Computed values

## Sc<sub>2</sub>O<sub>3</sub> (R-3c, #167)
PBE results
C<sub>33</sub>: 246.2 GPa
C<sub>44</sub>: 83.52 GPa

## YScP<sub>2</sub> (P4/mmm, #123)
PBEsol results
C<sub>33</sub>: 228.4 GPa
C<sub>44</sub>: 46.23 GPa

## AgHF2 (R-3m)
PBEsol results
C<sub>33</sub>: 69.86 GPa
C<sub>44</sub>: 3.77 GPa

## epsilon-TaN (P-62m, #189)
r2SCAN results
C<sub>33</sub>: 697.3 GPa
C<sub>44</sub>: 202.6 GPa
ν<sub>VRH</sub>: 0.248
longitudinal sound speed in the polycrystalline material: 6.439 km s⁻¹
transverse sound velocity v<sub>t</sub> of the polycrystalline aggregate: 3.728 km s⁻¹
θ<sub>D</sub> from elastic constants: 548.0 K

## t-Se
optB88-vdW results
remark: doubtful: it relaxed to a cell whose proportions differ from the given one's by over 8%
C<sub>33</sub>: 86.15 GPa
C<sub>44</sub>: 28.38 GPa
ν<sub>VRH</sub>: 0.246
experiment: C33 = 74.1 GPa (hexagonal, single crystal, 300 K), C44 = 14.9 GPa (hexagonal, single crystal, 300 K), Poisson's ratio = 0.27

## C40 NbSi<sub>2</sub>
PBE results
C<sub>33</sub>: 441.1 GPa
C<sub>44</sub>: 133.1 GPa
experiment: C33 = 468 GPa (single crystal, resonant ultrasound spectroscopy), C44 = 145.3 GPa (single crystal, resonant ultrasound spectroscopy)

## Mg<sub>2</sub>TiSiO<sub>6</sub> (R3, #146)
r2SCAN+D3(BJ) results
C<sub>33</sub>: 317.8 GPa
C<sub>44</sub>: 98.85 GPa
ν<sub>VRH</sub>: 0.263
longitudinal sound speed in the polycrystalline material: 9.422 km s⁻¹
transverse sound velocity v<sub>t</sub> of the polycrystalline aggregate: 5.344 km s⁻¹
θ<sub>D</sub> from elastic constants: 839.4 K

## InAlO<sub>3</sub> (R32, #155)
PBE results
C<sub>33</sub>: 283.3 GPa
C<sub>44</sub>: 74.67 GPa
ν<sub>VRH</sub>: 0.305
longitudinal sound speed in the polycrystalline material: 7.176 km s⁻¹
transverse sound velocity v<sub>t</sub> of the polycrystalline aggregate: 3.803 km s⁻¹
θ<sub>D</sub> from elastic constants: 570.8 K

## Bi<sub>2</sub>AlFeO<sub>6</sub> (R3, #146)
WC results
remark: not the ground state
C<sub>33</sub>: 180.7 GPa
C<sub>44</sub>: 65.14 GPa
ν<sub>VRH</sub>: 0.287
longitudinal sound speed in the polycrystalline material: 5.188 km s⁻¹
transverse sound velocity v<sub>t</sub> of the polycrystalline aggregate: 2.835 km s⁻¹
θ<sub>D</sub> from elastic constants: 414.2 K

## wurtzite GaP
PBE results
C<sub>33</sub>: 174.0 GPa
C<sub>44</sub>: 41.13 GPa
ν<sub>VRH</sub>: 0.231
empirically predicted hardness H<sub>V</sub>: 7.567 GPa
longitudinal sound speed in the polycrystalline material: 5.984 km s⁻¹
transverse sound velocity v<sub>t</sub> of the polycrystalline aggregate: 3.538 km s⁻¹
experiment: GaP (F-43m): Poisson's ratio = 0.31 (single crystal), Knoop hardness = 9.5 GPa, longitudinal speed of sound = 6.32 km/s (298 K), transverse speed of sound = 3.75 km/s

## Li<sub>3</sub>Ag (P6<sub>3</sub>/mmc, #194)
PBEsol results
C<sub>33</sub>: 58.19 GPa
C<sub>44</sub>: 13.46 GPa
ν<sub>VRH</sub>: 0.278
longitudinal sound speed in the polycrystalline material: 3.755 km s⁻¹
transverse sound velocity v<sub>t</sub> of the polycrystalline aggregate: 2.082 km s⁻¹
θ<sub>D</sub> from elastic constants: 272.1 K

## CdZnTe<sub>2</sub> (P3m1, #156)
PW91 results
C<sub>33</sub>: 71.43 GPa
C<sub>44</sub>: 12.92 GPa
ν<sub>VRH</sub>: 0.332
longitudinal sound speed in the polycrystalline material: 3.263 km s⁻¹
transverse sound velocity v<sub>t</sub> of the polycrystalline aggregate: 1.635 km s⁻¹
θ<sub>D</sub> from elastic constants: 169.4 K

## GeSSe (P3m1, #156)
r2SCAN+rVV10 results
C<sub>33</sub>: 31.49 GPa
C<sub>44</sub>: 9.23 GPa
ν<sub>VRH</sub>: 0.261

## GaS (P6<sub>3</sub>mc, #186)
PBE+D3(BJ) results
C<sub>33</sub>: 37.67 GPa
C<sub>44</sub>: 10.15 GPa

## moissanite-6H (SiC), initial space group P63mc
LDA results
C<sub>33</sub>: 561.8 GPa
C<sub>44</sub>: 163.8 GPa
experiment: C33 = 565 GPa (6H, single crystal), C44 = 168 GPa (6H, single crystal, 298 K, mixed polytype specimen, predominantly 6H)

## ScInN<sub>2</sub> (P3m1, #156)
PBE results
C<sub>33</sub>: 154.9 GPa
C<sub>44</sub>: 45.32 GPa
ν<sub>VRH</sub>: 0.334
longitudinal sound speed in the polycrystalline material: 6.093 km s⁻¹
transverse sound velocity v<sub>t</sub> of the polycrystalline aggregate: 3.041 km s⁻¹
θ<sub>D</sub> from elastic constants: 407.8 K